Computed values

Task: estimate the PBEsol result for the InAlO3(10-10) surface in P6_3/mmc (slab thickness = 5.6 Å).
Answer: calculated minimum vertical band gap 1.539 eV

Q: What does PBEsol give for the neutral Si self-interstitial (Si_i) in TaSi4C5 in P3m1 (40 atoms per supercell, pure elements as reference) (remark: doubtful: it includes the strain energy of another functional's geometry)?
A: The E_form is 2.30 eV.

Q: What does LDA give for the In2AlP3(010) surface in Cc (slab thickness = 7.0 Å)?
A: The γ_surf is 0.76 J/m2.

Q: What does r2SCAN give for the (0001) surface of hexagonal Na3Bi in P63/mmc (8.4 Å film)?
A: The workfunction is 3.90 eV.

Q: What does SevenNet-l3i5+D3(BJ) (machine-learned potential) give for InSiGeNbO8 in I-4m2?
A: The G_VRH is 73.70 GPa, the Hill Young's modulus EH is 197.2 GPa, the stiffness matrix element C11 is 341.5 GPa, the stiffness matrix element C12 is 81.99 GPa, the stiffness matrix element C13 is 144.5 GPa and the stiffness matrix element C33 is 425.2 GPa.

Q: What does PW91 give for CdZn3O4 in Amm2?
A: The calculated width of the largest electronic gap close to EF is 0.486 eV and the calculated energy gap between occupied and unoccupied states is 0.486 eV.
When CdZn3O4 (alloy, P63mc) is measured, the band gap is 2.46 eV (film, near-band-edge luminescence).

Q: What does PBE give for Ir on the Ru site (IrRu) in marcasite-type ruthenium diantimonide (-2.4% (001) epitaxial strain, dopant fraction 1/8)?
A: The lattice parameter along the a axis is 5.874 Å, the unit-cell parameter b is 6.581 Å, the unit cell dimension c is 3.300 Å, the mean dopant–neighbour distance over the 6 closest atoms is 2.650 Å and the volumetric strain based on volume per atom is 0.830 %.

Task: estimate the BLYP result for a neutral Ga-site vacancy (VGa) (site 1 of 2) in defect chalcopyrite cadmium selenogallate (35 atoms per supercell).
Answer: maximum atom-resolved spin moment 0.277 Bohr magnetons

Task: estimate the PBE result for ordered Ga0.6Al0.4P in R3m.
Answer: average volume per atom 20.9 Å³ per atom

Q: What does PBE give for a neutral N-site vacancy (VN) (site 5 of 8) in ordered Ge0.5Si2.5N4 in Pm (28 atoms per supercell, pure elements as reference) (remark: doubtful)?
A: The E_form is 5.38 eV.

Task: estimate the rev-vdW-DF2 result for ordered W0.5Mo0.5Te2 in Pmma.
Answer: lattice parameter along the a axis 14.09 Å, unit-cell parameter b 3.536 Å, unit cell dimension c 6.124 Å, volumetric mass density 8.604 g/cm3, average nearest-neighbor distance 2.733 Å and mean spacing of neighbouring layers 7.042 Å

Q: What does PET-OMat-S (machine-learned potential) give for ZrNiAl in P-62m?
A: The average volume per atom is 16.0 Å³ per atom.

Task: estimate the PBE result for Ta2O2F3 in C2/c.
Answer: lattice parameter along the a axis 13.11 Å, unit-cell parameter b 5.244 Å and unit cell dimension c 5.756 Å

Q: What does HSE06 give for the lithium metaantimonate(11-20) surface in R-3 (slab thickness = 5.2 Å)?
A: The calculated bandgap is 3.64 eV.

Q: What does HSE06+D3(BJ)-ATM give for Li4SO in P4/mmm?
A: The calculated bandgap is 3.84 eV.

Task: estimate the AM05 result for the wurtzite aluminium phosphide(10-10) surface (slab thickness = 6.7 Å).
Answer: ionization potential (IP) 5.60 eV

Task: estimate the PBE result for the VMnP(100) surface in P4/nmm (slab thickness = 8.7 Å) (remark: doubtful).
Answer: γ_surf 2.08 J/m2

Q: What does PBE+D3(BJ) give for the ordered Mg0.5Zn0.5O(11-20) surface in R-3m (slab thickness = 4.6 Å)?
A: The electron affinity is 4.12 eV.

Q: What does PBEsol give for Ga2AlN3 in I-4m2?
A: The lattice parameter along the a axis is 3.155 Å and the unit cell dimension c is 13.34 Å.

Task: estimate the LDA result for Ga2AlAs3 in Imm2.
Answer: average volume per atom 22.3 Å³ per atom

Q: What does PBE0@PBE give for a two-dimensional (2D) nanosheet of Hf2ZrS2Se4 in Cm (N = 2 layers)?
A: The calculated bandgap is 1.93 eV.

Task: estimate the LDA result for the RuCoGeSi(100) surface in P2_1 (slab thickness = 13.9 Å) (remark: doubtful: it includes the strain energy of another functional's geometry).
Answer: γ_surf 2.30 J/m2

Task: estimate the PBE+D4 result for NaAu2 in I4_1/amd (at a (001) biaxial strain of -0.5%).
Answer: average DOS within approximately ±0.4 eV of the Fermi level 0.271 states/eV per atom

Task: estimate the PBEsol result for the ordered Sn0.5Ge0.5(0001) surface in R-3m (hydrogen-terminated film, 7.1 Å thick).
Answer: distance between the slab's top and bottom atomic planes, not counting H 4.126 Å and minimum interatomic distance excluding H atoms 2.447 Å